Simulation summary

Ni4Al3In5 (P-43m)
functional: HISS
calculated electronic band gap: 0.00 eV

Ba2Au (P-3m1, trigonal), sheared by +3% between the [11-20] and [0001] axes
functional: HSE06
calculated electronic band gap: 0.00 eV

Sr2Zn2OSe2F2 (I4/mmm)
functional: r²SCAN+D4
calculated electronic band gap: 2.73 eV

LaNiAl (P4/nmm, tetragonal)
functional: HSE06
calculated electronic band gap: 0.00 eV
experiment: LaNiAl (phase not stated): band gap 0 eV (a metal, no gap)

In4AlP4Bi (Imm2)
functional: HSE12s
remark: doubtful
calculated electronic band gap: 0.24 eV

ordered Ge0.5Si0.5C (R3m, rhombohedral), lattice parameters set to TiSiC2 values
functional: HSE06
calculated electronic band gap: 2.18 eV

Mg2YSbO6 (R-3, rhombohedral), lattice parameters set to Mg2BiSbO6 values
functional: HSE06
calculated electronic band gap: 5.26 eV

PbIn4P4Se (R3m)
functional: LDA
calculated electronic band gap: 0.25 eV

SrCdZn2In (Imm2)
functional: AM05
calculated electronic band gap: 0.00 eV

IrNiCuAl (F-43m), on the lattice of IrPtCuAl
functional: WC
calculated electronic band gap: 0.00 eV

Zr3N4 (R-3m), -0.8% biaxial strain in the (0001) plane
functional: evGW0@r²SCAN
calculated electronic band gap: 1.49 eV
experiment: unstrained Zr3N4 (cubic Th3P4 type, I-43d): band gap 1.6 eV (direct; spectroscopy combined with theory, soft X-ray spectroscopy)

Fr2Rb2Cu3AgTe4 (Cm, monoclinic)
functional: HSE06
calculated electronic band gap: 1.23 eV

Cs5AuSOSe (P4mm)
functional: HLE16
calculated electronic band gap: 2.84 eV

SrAuCuGe2 (I-4m2, tetragonal), biaxial ε∥ = +2.25%, (001) plane
functional: r2SCAN
calculated electronic band gap: 0.00 eV

CaTl2Te4 (Cccm, orthorhombic), lattice parameters set to CaIn2Te4 values
functional: HSE03+SOC
remark: doubtful: the gap is so narrow that the bands may be crossed or inverted
calculated electronic band gap: 0.10 eV

ZrS2 (P63mc, hexagonal)
functional: rev-vdW-DF2
calculated electronic band gap: 0.88 eV
experiment: ZrS2 (P-3m1): band gap 1.68 eV (n-type)

LaTiN2 (P4/mmm, tetragonal), lattice parameters set to LaMoN2 values
functional: HSEsol+SOC
calculated electronic band gap: 0.00 eV

ZrNbSiC (P-6m2, hexagonal), lattice parameters set to ZrNbAlC values
functional: PBEsol
calculated electronic band gap: 0.00 eV

Nb4C3 (I4/mmm, tetragonal), lattice parameters set to W4C3 values
functional: PBEsol
calculated electronic band gap: 0.00 eV

InGa2BP4 (R3m)
functional: HSE06
calculated electronic band gap: 0.90 eV

Ca2ZrSnN4 (P2/m)
functional: HSE12s
calculated electronic band gap: 2.34 eV

2H-SiC (P63mc), +1.5% shear strain between [1-100] and [0001]
functional: B3LYP
calculated electronic band gap: 3.97 eV
experiment: unstrained SiC (2H, P63mc): band gap 3.3 eV

HfGe (Pnma)
functional: HSE06
calculated electronic band gap: 0.00 eV
experiment: band gap 0 eV (metallic, no gap)

HfPt2 (Cmcm)
functional: PBEsol
calculated electronic band gap: 0.00 eV